Within HSE06@PBE, a two-dimensional (2D) nanosheet of As4Te3Se3 (remark: doubtful) is found to have an E_vac − E_VBM of 4.93 eV.
Within HSE06@PBE, a two-dimensional (2D) nanosheet of monoclinic Sn2PtS2Se4 (#8) (2 ML) (remark: doubtful) is found to have an E_vac − E_VBM of 6.16 eV.
Within DFT (PBE), the (10-10) surface plane of wurtzite gallium monophosphide (film thickness 10.1 Å) is found to have an E_vac − E_VBM of 5.25 eV. When GaP (F-43m) is measured, the ionisation energy is 5.83 eV (photothreshold).
The (100) surface plane of tetragonal LaSi2TaO8 (#119) (film thickness 6.9 Å) was studied in HSE06 hybrid DFT, where its E_vac − E_VBM equals 8.34 eV.
Within DFT-LDA, the (11-20) surface plane of rhombohedral sodium bismuth disulfide (#166) (film thickness 8.0 Å) is found to have an E_vac − E_VBM of 4.76 eV.
Within r2SCAN meta-GGA, the (100) surface plane of tetragonal ferrous tantalate (#136) (film thickness 4.8 Å) is found to have an E_vac − E_VBM of 5.22 eV.
Within DFT (PBEsol), the (100) surface plane of tetragonal lanthanum copper oxyselenide (#129) (film thickness 8.0 Å) is found to have an E_vac − E_VBM of 3.67 eV.
Within DFT (PBEsol), the (010) surface of SrCaSi (Pnma) (9.8 Å film) is found to have an E_vac − E_VBM of 2.89 eV.
Within revTPSS, the (001) surface plane of rutile tin(IV) oxide (#136) (film thickness 6.4 Å) is found to have an E_vac − E_VBM of 6.92 eV. As measured, SnO2 (rutile, P42/mnm) has an ionisation energy of 8.5 eV.
Within DFT (PBE), the (001) surface plane of monoclinic NaBiO2 (#11) (film thickness 19.4 Å) (remark: doubtful: the cells may differ in a second way, such as a distortion that only some of them made, so their differences needn't come from the stated change) is found to have an E_vac − E_VBM of 4.10 eV.
The (010) surface plane of monoclinic Al4As3F3 (#8) (film thickness 7.9 Å) was studied in DFT-LDA, where its E_vac − E_VBM equals 5.75 eV.
The (001) surface of GeSiO4 (P-421m) (16.7 Å film) was studied in DFT (PBEsol), where its E_vac − E_VBM equals 6.37 eV.
Within DFT (PBEsol), the (11-20) surface plane of rhombohedral HgPbSTe (#160) (film thickness 9.6 Å) is found to have an E_vac − E_VBM of 5.09 eV.
Within r2SCAN+D3(BJ), a sheet of Ga2TeSe (R3m) (1 layer) (remark: doubtful) is found to have an E_vac − E_VBM of 5.71 eV.
Within PBE+U, the (101) surface plane of rutile (titanium(IV) oxide) (film thickness 9.9 Å) is found to have an E_vac − E_VBM of 6.70 eV. As measured, TiO2 (P42/mnm) has an ionisation energy of 8 eV ((110) face).
Within r2SCAN+D3(BJ), a sheet of AgP2SbSe6 (C2) (2 layers) is found to have an E_vac − E_VBM of 5.55 eV.
A sheet of GeBiGaSe4 was studied in r2SCAN meta-GGA, where its E_vac − E_VBM equals 5.54 eV.
A sheet of SnGeS4 (P2/m) (1 layer) was studied in PBE+D3(BJ), where its E_vac − E_VBM equals 6.48 eV.
The (10-10) surface plane of wurtzite boron nitride (film thickness 8.9 Å) was studied in HSE06@PBE, where its E_vac − E_VBM equals 7.19 eV.
A two-dimensional (2D) nanosheet of orthorhombic SnGeS2 (#26) (1 ML) was studied in rev-vdW-DF2 (remark: doubtful), where its E_vac − E_VBM equals 5.19 eV.
Within DFT (PBEsol), the (001) surface of α-ZnP2 (P43212) (13.8 Å film) is found to have an E_vac − E_VBM of 5.03 eV.
The (100) surface plane of tetragonal InAl2PAs2 (#119) (film thickness 6.1 Å) was studied in DFT-LDA, where its E_vac − E_VBM equals 5.32 eV.
A two-dimensional (2D) nanosheet of tungsten sulfide selenide was studied in DFT (PBEsol) (remark: doubtful), where its E_vac − E_VBM equals 5.50 eV.
Within HSE06@PBE, the (11-20) surface plane of hexagonal Ca3S2Se (#187) (film thickness 8.0 Å) is found to have an E_vac − E_VBM of 5.24 eV.
Within DFT (PBE), the (010) surface plane of triclinic ruthenium tetraphosphide (film thickness 13.2 Å) is found to have an E_vac − E_VBM of 5.16 eV.
A sheet of α-SnSe (Pnma) (3 layers) was studied in r2SCAN meta-GGA, where its E_vac − E_VBM equals 4.62 eV. In the lab, SnSe (orthorhombic (GeS-type, Pnma)) shows an ionisation energy of 4.92 eV ((100) face, XPS secondary cut-off).
The (001) surface plane of monoclinic zinc tin trioxide (#12) (film thickness 18.0 Å) was studied in PBEsol+D3, where its E_vac − E_VBM equals 7.60 eV.
Within HSE06@PBE, the (100) surface plane of monoclinic Pb2Be2MgS5 (#12) (film thickness 12.9 Å) is found to have an E_vac − E_VBM of 5.84 eV.
Within r2SCAN meta-GGA, the (111) surface plane of cubic diamond (carbon) (slab thickness 18.5 Å, H-passivated) is found to have an E_vac − E_VBM of 3.48 eV.
Within HSEsol, a two-dimensional (2D) nanosheet of monoclinic Bi3SbSeTe5 (#8) (1 ML) (remark: doubtful) is found to have an E_vac − E_VBM of 5.84 eV.
Within DFT (PBE), the (100) surface of MgZnHgTe3 (Imm2) (11.2 Å film) is found to have an E_vac − E_VBM of 5.13 eV.
Within DFT (PBEsol), the (100) surface plane of tetragonal Mg2SnSiN4 (#82) (film thickness 9.5 Å) is found to have an E_vac − E_VBM of 5.38 eV.